DFT results

K3SbS4 (#36); vdW-DF3-opt2; volume 28 Å³/atom; vs experiment: volume 29.12 Å³/atom (diffraction)
C16 Zr2Ni; PBE; C33 159 GPa; C44 23.5 GPa; C66 7.4 GPa; vs experiment: C33 144.8 GPa (single crystal, 293 K), C44 23.99 GPa (single crystal, 293 K), C66 9.66 GPa (single crystal, 293 K)
scheelite-type BaWO4 (I41/a); r²SCAN+D4 (remark: without LO-TO splitting); maximum zone-center phonon frequency (no LO-TO splitting) 940 cm-1; vs experiment: highest zone-centre phonon 924 cm⁻¹ (scheelite, tetragonal, powder, Raman)
strontiofluorite (SrF2); B3LYP; volume 17 Å³/atom; vs experiment: volume 15.54 Å³/atom (diffraction)
anglesite (PbSO4) (#62); r²SCAN+D3; unit-cell edge length a 8.430 angstrom; length of lattice vector b 5.382 angstrom; c-axis lattice parameter 6.948 angstrom; vs experiment: a = 8.48 Å (synchrotron powder XRD, on the paper's own axes)
Ti3AlC2 (P63/mmc); revPBE+D3; shear modulus (isotropic average) 146 GPa; E_iso 343 GPa; effective isotropic Poisson ratio 0.177; C11 388 GPa; C12 81.6 GPa; C13 80.3 GPa; vs experiment: shear modulus 124 GPa (295 K, pulse-echo ultrasound), Young's modulus 260 GPa (polycrystal, nanoindentation), Poisson's ratio 0.2 (295 K, pulse-echo ultrasound)
hexagonal FeGe; vdW-DF-cx (remark: in its own antiferromagnetic order); magnetic moment per atom 0.0 Bohr magnetons per atom; vs experiment: FeGe (cubic B20, P213): saturation moment per atom 0.5 μB
B1 MnO; RPBE; highest zone-centre mode frequency (LO/TO splitting included) 427 cm-1; LO(Γ) frequency 427 cm-1; vs experiment: zone-centre LO phonon 552 cm⁻¹ (infrared reflectivity oscillator fit)
antifluorite Be2B (Fm-3m); RPBE; shear modulus (isotropic average) 110 GPa; E_iso 263 GPa; effective isotropic Poisson ratio 0.191; C11 255 GPa; C12 84.8 GPa; C13 84.8 GPa; vs experiment: shear modulus 123 GPa (ceramic, ultrasonic velocity)
YNiSb (#216), structure from r2SCAN relaxation; r²SCAN0; calculated bandgap energy 1.1 eV
hexagonal La2O3 (#164); MS2; bulk modulus B0 123 GPa; vs experiment: bulk modulus 113 GPa (powder, high-pressure equation of state)
Au (Fm-3m); AM05; shear modulus (isotropic average) 25.2 GPa; E_iso 72.0 GPa; effective isotropic Poisson ratio 0.430; C11 191 GPa; C12 162 GPa; C13 162 GPa; vs experiment: shear modulus 27 GPa (approximate value), Young's modulus 79 GPa (fcc), Poisson's ratio 0.44 (annealed), C11 186 GPa (fcc), C12 163 GPa (single crystal, 300 K)
Li(H2SeO3)(HSeO3) (Pc), on the r2SCAN structure; HLE17; calculated Eg (direct) 5.00 eV; vs experiment: optical gap 4.9 eV (single crystal, 293 K, optical absorption edge)
FeGa3 (#136); PBE0; volume 15 Å³/atom; vs experiment: volume 16.07 Å³/atom (diffraction)
rock-salt RbI (Fm-3m); r²SCAN; cohesive energy per atom 2.73 eV per atom; vs experiment: cohesive energy 2.7 eV per atom
ZnCo2O4 (Fd-3m); PBE; volume 10 Å³/atom
NaYTe4O10 (#133); MS2; volume 17 Å³/atom; vs experiment: volume 16.82 Å³/atom (298 K, diffraction)
gray As (#166); optB88-vdW, Reuss's bound, as under hydrostatic pressure; bulk modulus B0 28 GPa; vs experiment: bulk modulus 41.2 GPa (single crystal, single-crystal X-ray diffraction in helium at room temperature)
BaTm2CuO5 (Pnma); r²SCANh; formation enthalpy -3.1 eV per atom
melonite (NiTe2); r²SCAN+D3; Ni spin moment 0.00 μB
Zn2P2S6 (#12); optB86b-vdW; unit-cell edge length a 5.962 angstrom; length of lattice vector b 10.325 angstrom; c-axis lattice parameter 6.739 angstrom; lattice parameter β 107.04 deg; vs experiment: a = 5.98, b = 10.347, c = 6.806 Å (295 K, powder XRD, on the paper's own axes)
WAl4 (Cm); r²SCAN; volume 16 Å³/atom
rock-salt RbCl (Fm-3m); PBEsol; bulk modulus B0 16 GPa; vs experiment: bulk modulus 15.6 GPa (NaCl structure, 298 K, adiabatic)
C15 LaPt2 (Fd-3m); PET-OMATPES (a learned potential that was trained on r²SCAN), at its own relaxed structure and not DFT's; volume 20 Å³/atom; vs experiment: volume 19.63 Å³/atom (diffraction)
post-perovskite CaPtO3; HSE06+D3; calculated bandgap energy 3.2 eV
B2 TiRu (#221); optB86b-vdW; volume 14 Å³/atom; vs experiment: volume 14.47 Å³/atom (diffraction)
Sm2Mn3Sb4S12 (C2/m); r²SCAN (remark: 4f levels left out); calculated Eg (direct) 1.43 eV; vs experiment: optical gap 1.5 eV
chalcopyrite ZnSiAs2 (#122), structure from r2SCAN relaxation; HSE06 (remark: on the structure from r²SCAN, of the electrons alone, at long wavelengths); index of refraction 3.20; birefringence magnitude 0.0287; vs experiment: refractive index 3.1 (experimental value quoted from a compilation)
Co2Al5 (#194); HSE06+D3; volume 13 Å³/atom; vs experiment: volume 13.67 Å³/atom (diffraction)
γ-TiAl (P4/mmm); revPBE+D3; C33 186 GPa; C44 138 GPa; C66 44.7 GPa
Eu2ZnGe2OS6 (#113); PBE; Eu spin moment 6.74 μB
TaNi3 (#11); HSEsol; Ni spin moment 0.00 μB